Calculated properties

| formula | symmetry | case | theory | remark | result | experiment |
|---|---|---|---|---|---|---|
| C2H3P | Cmc21 | at 3 GPa | HSE06+D3 | - | lattice constant a 5.742 angstrom; lattice constant b 5.108 angstrom; crystal density 1.475 g/cm^3; average nearest-neighbor distance 1.224 angstrom; minimum first-shell distance around P 1.536 angstrom; maximum first-shell P–neighbour separation r_max 1.536 angstrom | - |
| Ti₆SnBi₂ intermetallic | P6̄2m | - | PET-OMat-S (machine-learned potential) | - | elastic constant C44 40.05 GPa; Poisson's ratio (Voigt–Reuss–Hill average) 0.385; vL (polycrystal) 4.173 km/s; polycrystalline transverse sound velocity 1.804 km/s; θD^el 223.4 K | - |
| barium rhodium antimonide (BaRh₂Sb₂) | I4/mmm | - | r2SCAN | - | D(E) averaged from about 0.2 eV below to about 0.2 eV above EF 0.815 states/eV per atom | - |
| TiIrCuIn intermetallic | F4̄3m | +1.6% equibiaxial strain in (111) | HSE06 | - | D(E) averaged from about 0.2 eV below to about 0.2 eV above EF 0.620 states/eV per atom; mean Fermi velocity ⟨vF⟩ 4.029 10⁵ m/s | - |
| Ga7P4As3 | R3m | - | GFN1-xTB (tight binding) | - | bulk modulus 63 GPa | - |
| barium osmium oxide (Ba₂Os₃O₈) | C2/m | - | r2SCAN | - | mean distance between the osmium site and the 6 closest atoms 2.024 angstrom | - |
| B₄Cu₄SSe₆Te | P1 | - | BEEF-vdW | - | formation energy -0.08 eV/atom | - |
| pyrite-type GeN2 | Pa-3 | -3% uniaxial strain along [111], other dimensions held | LDA | - | CBM effective mass 0.47 m_0 | - |
| V₅Si₃ (pentavanadium trisilicide) | I4/mcm | - | PBEsol | - | D(E) averaged from about 0.4 eV below to about 0.4 eV above EF 0.762 states/eV per atom; shear modulus (VRH average) 130.3 GPa; Hill-averaged Young's modulus 323.4 GPa; elastic constant C11 428.9 GPa; elastic constant C12 112.4 GPa; elastic constant C13 105.1 GPa | shear modulus 101 GPa, Young's modulus 257 GPa (D8m) |
| layered perovskite strontium pyroniobate | Cmc2₁ | - | GW (G0W0@r²SCAN) | - | calculated direct band gap 4.620 eV | band gap 3.9 eV (layered perovskite) |
| MnNi₃Se₂Te₂ | Cmm2 | - | r2SCAN | - | bulk modulus 57 GPa | - |
| CaFLiSe | P4/nmm | - | HSE06 | - | CBM effective mass 0.41 m_0 | - |
| Hf₂MnAu₉ intermetallic | P4/mmm | - | LDA | - | magnetization M 0.38 Bohr magnetons per atom | - |
| HgZrF6 | P-31c | - | r2SCAN | - | crystal density 5.210 g/cm^3; average nearest-neighbor distance 2.055 angstrom; lattice constant a 5.320 angstrom; unit cell dimension c 10.55 angstrom; mean distance between the mercury site and the 6 closest atoms 2.304 angstrom | - |
| ZnAlGaSe2Te2 | C2 | - | PBEsol | - | crystal density 5.089 g/cm^3; average nearest-neighbor distance 2.489 angstrom; lattice constant a 8.029 angstrom; lattice constant b 11.25 angstrom; unit cell dimension c 5.765 angstrom; conventional-cell β 133.9 deg | - |
| MnNi4 | I4/m | - | PBEsol | - | volume per atom 10.8 Å^3/atom | - |
| C₄SiTi₃ | P6̄m2 | - | r²SCAN+rVV10 | - | D(E) averaged from about 0.2 eV below to about 0.2 eV above EF 0.144 states/eV per atom | - |
| SnSe (tin selenide) | F4̄3m | - | MACE-MPA-0 (machine-learned potential) | - | formation energy -0.21 eV/atom | SnSe (Pnma): formation enthalpy -21.5 kcal/mol (298 K) |
| La3LuCo4Sn2 | Amm2 | at 4.5 GPa | PBEsol | - | D(E) averaged from about 0.2 eV below to about 0.2 eV above EF 0.831 states/eV per atom; spin polarization P close to the Fermi level -6.69 %; maximum site-projected spin moment 0.419 μ_B | - |
| SrBiFeSnO6 | R3 | on the lattice of SrBiFeTiO6 | HSE06 | - | magnetization M 0.50 Bohr magnetons per atom | - |
| Nb₆Mg₃Ag intermetallic | Amm2 | - | vdW-DF2 | - | D(E) averaged from about 0.2 eV below to about 0.2 eV above EF 0.744 states/eV per atom | - |
| Ag3TeSe4 | Imma | - | r2SCAN | - | volume per atom 22.0 Å^3/atom | - |
| Z phase (CrNNb) | - | -0.8% equibiaxial strain in (100) | LDA | - | calculated bandgap energy 0.00 eV | - |
| MgSc2Co | P4/mmm | - | r2SCAN | - | D(E) averaged from about 0.2 eV below to about 0.2 eV above EF 0.346 states/eV per atom; mean Fermi velocity ⟨vF⟩ 4.658 10⁵ m/s; spin polarization P close to the Fermi level 73.42 %; shear modulus (VRH average) 44.37 GPa; Hill-averaged Young's modulus 108.3 GPa; elastic constant C11 141.7 GPa | - |
| Nb₅Ir intermetallic | Cmmm | under 4 GPa | LDA | - | D(E) averaged from about 0.2 eV below to about 0.2 eV above EF 0.596 states/eV per atom | - |
| lanthanum copper oxide (La₂Cu₂O₅) | Pbam | - | PBEsol | - | D(E) averaged from about 0.4 eV below to about 0.4 eV above EF 0.246 states/eV per atom | - |
| C₆H₁₂N₂S₄ | P1̄ | - | PBEsol+D3 | doubtful | directionally averaged hole effective mass (harmonic mean) 3.584 m_0 | - |
| Ag2GeSSe2 | Cmc21 | - | r2SCAN | - | volume per atom 24.4 Å^3/atom | - |
| Al₃As₂Ga₅Sb₆ | Cm | - | PBEsol | - | formation energy -0.17 eV/atom | - |
| In4AgAl3 | P4/mmm | - | r2SCAN | - | D(E) averaged from about 0.2 eV below to about 0.2 eV above EF 0.368 states/eV per atom | - |
| C₁₂H₁₂N₂Te₂ | P1̄ | under 1.5 GPa | rVV10 | - | volume per atom 10.3 Å^3/atom | C12H12N2Te2 (P-1) at ambient pressure: volume 11.63 Å³/atom (93 K, diffraction) |
| tin phosphide (Sn₃P₄) | P4̄3m | +0.8% equibiaxial strain in (111) | PBEsol | - | volume per atom 24.5 Å^3/atom | - |